C10H2Cl2O2S2 (P21/c): calculated and measured properties

Volume
- calculated, rVV10: 13.76 Å³/atom
- calculated, PET-OMat-S+D3(BJ) (machine-learned potential): 13.81 Å³/atom
- calculated, r2SCAN+D3(BJ): 13.92 Å³/atom
- measured: 14.55 Å³/atom (100 K, diffraction)